First-principles data

HfCuIr2Co2Al2 (P-4m2), -1.5% biaxial strain in the (001) plane
functional: r2SCAN
lattice parameter along the a axis: 4.156 Å
c-axis length: 6.119 Å
mass density: 12.54 g/cm3
⟨d_NN⟩: 2.558 Å
minimum first-shell coordination distance d_min of Ir: 2.546 Å
distance from Ir to its farthest first-shell neighbor: 3.198 Å

ScAuAl (P-62c), +1.6% biaxial strain in the (10-10) plane
functional: PBEsol
mass density: 8.073 g/cm3
⟨d_NN⟩: 2.712 Å
lattice strain perpendicular to the (101̄0) planes: -1.381 %

RbPbBr3 (R-3c)
functional: evGW0@r2SCAN
calculated minimum direct band gap: 3.733 eV

SrPdAs (P6̄m2, No. 187)
functional: SOGGA
⟨v_F⟩: 5.693 10⁵ m/s
G_H: 33.68 GPa
polycrystalline Young's modulus (Hill): 87.69 GPa
C11: 153.8 GPa
C12: 84.30 GPa
C13: 40.63 GPa

SrNb₂O₆ (P3̄1m, No. 162)
functional: M06-SX
calculated minimum direct band gap: 6.040 eV
median optical transition energy: 10.36 eV
measured: SrNb2O6 (P21/c): band gap = 4.18 eV (powder, UV-vis diffuse reflectance absorption edge)

Pt₂CoPdNi₄Si₄ (Amm2, No. 38), -0.5% (001) biaxial strain
functional: SOGGA11
V/N: 13 Å3/atom

Pb₂SnBeTe₄ (C2/m, No. 12)
functional: r2SCAN
remark: doubtful: it includes the strain energy of another functional's geometry
formation energy: -0.2 eV atom⁻¹

Mg2SnCdSe4 (C2/m), -0.75% biaxial strain in the (010) plane
functional: PBEsol
V/N: 22 Å3/atom

AgSnGe₂Te₄ (P2/m, No. 10), +1.5% axial strain in the [010] direction
functional: HSE06
electronic density of states near the Fermi level (within about 0.2 eV): 0.347 states/eV per atom

Ti₂MoTe₆ (C2/m, No. 12)
functional: rVV10
V/N: 28 Å3/atom

Mn5Fe2Ni3 (P4/mmm)
functional: PET-OMat-S (machine-learned potential)
bulk modulus K: 122 GPa

Ti₂Zn₃Al₃ (Pmmm, No. 47)
functional: MACE-MPA-0 (machine-learned potential)
bulk modulus K: 119 GPa

Al3B3Sb4As2 (P3m1)
functional: r2SCAN+rVV10
remark: doubtful: it includes the strain energy of another functional's geometry
formation energy: 0.2 eV atom⁻¹

SrPdMnGe₂ (I4̄m2, No. 119)
functional: MACE-MPA-0 (machine-learned potential)
minimum optical phonon frequency ω_min at the Γ point (imaginary modes negative): 74.75 cm⁻¹

C₄H₁₂P₁₀S₈ (P1̄, No. 2)
functional: HSEsol
calculated minimum direct band gap: 1.004 eV

AsInS₂ (R3m, No. 160)
functional: PET-OMAD-S (machine-learned potential)
remark: doubtful: it relaxed to a cell whose proportions differ from the given one's by over 8%
bulk modulus K: 36 GPa

Zr3Co4Ge2Si2 (Immm)
functional: HSE06
electronic density of states near the Fermi level (within about 0.4 eV): 0.374 states/eV per atom

Sr₂Zn₂InGa₅ (C2, No. 5)
functional: HSE06
calculated bandgap: 0.0 eV

Lu2ScNbO7 (Cm)
functional: MACE-MPA-0 (machine-learned potential)
minimum optical phonon frequency ω_min at the Γ point (imaginary modes negative): 82.51 cm⁻¹

SnInO₄ (I4̄m2, No. 119), -2.4% (110) biaxial strain
functional: PBEsol
calculated bandgap: 0.0 eV

MoRuCo (Amm2, No. 38)
functional: r2SCAN
formation energy: 0.1 eV atom⁻¹

MnPtSe3S (Pm), spins parallel
functional: rev-vdW-DF2
total magnetic moment per atom: 0.5 μB/atom

LiHfRhGe (F-43m)
functional: PBEsol
V/N: 15 Å3/atom

K2TaNbO6 (Fm-3m)
functional: BEEF-vdW
V/N: 13 Å3/atom